DFT results

With DFT (PBEsol), we obtain for Zr3In (space group P63/mmc) (on the lattice of Ti3In) an electrical resistivity at 300 K of 47.3 μΩ cm.
Calculations on LiCaYF6 (space group P3) with DFT (r2SCAN) yield a ΔE_f of -4.10 eV/atom.
Calculations on Pt₂In₃ (space group C2/m, No. 12) with hybrid DFT (HSE06) yield a near-Fermi-level density of states (DOS, window half-width ≈ 0.4 eV) of 0.190 states/eV per atom.
Calculations on Tl₂CsI₃ (space group P3̄m1, No. 164) with DFT (PBEsol) yield a computed lowest direct band-gap energy E_dir of 2.451 eV.
With DFT (r2SCAN), we obtain for Bi₆In₃Ca₂Sr (space group C2/m, No. 12) a near-Fermi-level density of states (DOS, window half-width ≈ 0.4 eV) of 0.431 states/eV per atom, a shear modulus (VRH average) of 13.30 GPa, an E_Hill of 36.05 GPa, a largest normal-mode wavenumber at the simulation cell's Brillouin-zone center of 149.2 cm^-1, a ΔE_mix vs. P4/mmm SrInBi₂ and P4/mmm CaInBi₂ of 0.766 meV per atom and a Poisson's ratio (Hill) of 0.355.
Calculations on AgTlGeSe4 (space group I-4) with DFT (PBEsol) yield a volume of 25.7 Å^3/atom.
With DFT (PBEsol), we obtain for WRu2Cu (space group Cmcm) an electrical resistivity at 300 K of 47.7 μΩ cm.
With N12, we obtain for RbCaH2F (space group P4/mmm) (+0.8% uniaxial strain along [100]) a strain energy E_s of 0.061 meV per atom and an axial stress under uniaxial loading (tensile positive) of 0.400 GPa.
With N12, we obtain for rock salt SrO a volume of 16.8 Å^3/atom. Experimentally, it has a volume of 17.01 Å³/atom (diffraction).
With r2SCAN+D3(BJ), we obtain for MoWTi₂S₂Se₆ (space group Pmm2, No. 25) a volume of 20.5 Å^3/atom.
Calculations on NiRh₂MgC (space group P4/mmm, No. 123) with DFT (r2SCAN) yield a lattice parameter a of 4.045 Å, a cell length c of 3.763 Å, a D_calc of 8.114 g cm⁻³ and an average nearest-neighbour interatomic distance of 2.114 Å.
With HSE06+D3(BJ), we obtain for BiSb3S6 (space group Cm) a computed lowest direct band-gap energy E_dir of 1.100 eV.